Computed values

PBEsol run on ZrAu (space group P4/nmm) finished: volume = 19.3 Å³ per atom
MACE-MPA-0 (machine-learned potential) run on BaIrPdO6 (space group P312), under biaxial strain of -2.4% in the (0001) plane finished: volume = 15.4 Å³ per atom
PET-OMat-S (machine-learned potential) run on InB3N4 (space group P-43m), at 12 GPa finished: volume = 7.8 Å³ per atom
r²SCAN run on Ga5Al2P3Sb4 (space group R3m), under biaxial strain of -1.5% in the (0001) plane finished: volume = 24.6 Å³ per atom
PBEsol run on KNaSbH (space group P3m1) finished: volume = 28.1 Å³ per atom
optB88-vdW run on BaPtGaSn2 (space group Imm2) finished: volume = 27.1 Å³ per atom
vdW-DF3-opt2 run on SiSe2 (space group P-3m1) finished: volume = 21.6 Å³ per atom [experiment: SiSe2 (Ibam): volume 28.28 Å³/atom (diffraction)]
MS-B86bl run on BeO (space group F-43m), +2% biaxial strain in the (110) plane finished: volume = 7.3 Å³ per atom [experiment: unstrained BeO (P63mc): volume 6.90 Å³/atom (diffraction)]
r²SCAN run on In6BiSbTe4 (space group C2/m) finished: volume = 29.8 Å³ per atom
r²SCAN run on Tl2SnMg2Te4 (space group C2/m) finished: volume = 34.0 Å³ per atom
PET-OMAD-S+D3(BJ) (machine-learned potential) run on Ti2HgCl4 (space group C2/m), pressurized to 2 GPa finished: volume = 20.6 Å³ per atom
vdW-DF2 run on ordered Si0.5Sn0.5 (space group Pmma), pressurized to 8 GPa finished: volume = 26.1 Å³ per atom
r2SCAN+D3(BJ) run on BeMg3O4 (space group I-42m) finished: volume = 10.3 Å³ per atom
HSE06 run on Cu2AuZn3 (space group P4/mmm) finished: volume = 14.0 Å³ per atom
PBEsol run on Ba2Sn3O8 (space group C2/m) finished: volume = 16.1 Å³ per atom
OFR2 run on ScRhGaAl4 (space group P4/mmm) finished: volume = 16.6 Å³ per atom
PET-OMat-S (machine-learned potential) run on CaOs2As2 (space group I4/mmm) finished: volume = 18.8 Å³ per atom
rVV10 run on W3Se4Te2 (space group P-3m1) finished: volume = 23.1 Å³ per atom
GFN1-xTB (tight binding) run on Sn2Si2CGe3 (space group Amm2) finished: volume = 21.9 Å³ per atom
vdW-DF3-opt2 run on ordered Hf0.5Ti1.5N (space group Imma) finished: volume = 13.0 Å³ per atom
HSE06 run on Ir4Ga3Zn (space group P4/mmm) finished: volume = 13.7 Å³ per atom
PBEsol run on Cd2ZnS2Se (space group Imm2) finished: volume = 23.8 Å³ per atom
r²SCAN run on ordered Mg0.25Cd0.25Zn0.5S (space group P-42m) finished: volume = 21.7 Å³ per atom
SevenNet-l3i5 (machine-learned potential) run on Y6Ge3Se2S (space group C2/m), +1.5% biaxial strain in the (001) plane finished: volume = 25.3 Å³ per atom
PBEsol run on Mg2GeO4 (space group Imma), at 8 GPa finished: volume = 9.8 Å³ per atom [experiment: Mg2GeO4 (Fd-3m) at ambient pressure: volume 10.01 Å³/atom (diffraction)]
PBEsol run on LuO2 (space group C2/m) finished: volume = 11.9 Å³ per atom
PBEsol run on TaWMo2N4 (space group P-3m1), at 6 GPa finished: volume = 9.9 Å³ per atom
r2SCAN+D3(BJ) run on HfVSnS6 (space group R3) finished: volume = 21.1 Å³ per atom
HSE06 run on TaWN2 (space group Cmc21) finished: volume = 10.3 Å³ per atom
PBEsol run on Hf2MoSiC4 (space group P3m1), +1.5% axial strain in the [1-100] direction finished: volume = 13.5 Å³ per atom
PBEsol run on BaPb3SbSe2Br (space group Immm) finished: volume = 32.5 Å³ per atom
r²SCAN run on InN (space group F-43m) finished: volume = 15.6 Å³ per atom [experiment: InN (P63mc): volume 15.39 Å³/atom (diffraction)]